First-principles data

With r2SCAN+D3(BJ), we obtain for Hf4S5SeTe2 [P3m1] (at 2 GPa) a lattice constant a of 3.583 Å, a lattice constant c of 24.98 Å, a density of 7.228 g/cm³, a mean distance to the nearest neighbour of 2.605 Å and a mean distance from the Hf site to its 6 nearest neighbours of 2.642 Å.
With LDA, we obtain for rutile germanium dioxide (+1.6% isotropic strain within the (001) plane) a strain normal to the (001) plane of -0.941 %.
Calculations on Ge2Sn2S3Se [Pm] with optB88-vdW yield a volume of 25.7 Å³ per atom.
Calculations on AlB5As6 [Amm2] with PBE+D3(BJ) yield a density of 3.950 g/cm³, a mean distance to the nearest neighbour of 1.983 Å, a lattice constant a of 7.026 Å, a lattice constant b of 3.458 Å, a lattice constant c of 18.36 Å and a mean distance from the As site to its first shell of neighbours of 1.981 Å.
Calculations on SnCd2Ag4Mg [R-3m] (under uniaxial strain of -0.5% in the [0001] direction) with MACE-MPA-0 (machine-learned potential) yield a volume of 19.7 Å³ per atom.
Calculations on SnSi3 [R3] with PBE yield a volume of 23.8 Å³ per atom.
With PET-OMat-S (machine-learned potential), we obtain for 27R-silicon carbide (under uniaxial strain of -2.4% in the [1-100] direction) a volume of 10.3 Å³ per atom. As measured, unstrained SiC (27-layer polytype, R3m) has a volume of 10.34 Å³/atom (diffraction).
Calculations on In2AsSb [P-4m2] with PBE0 (remark: doubtful: the run may have ended in a false, metastable or unconverged electronic or spin state) yield a calculated band gap of 0.00 eV. When InAs0.50Sb0.50 (alloy, zinc blende, F-43m) is measured, the band gap is 0.11 eV (film, 5 K, magneto-infrared transmission).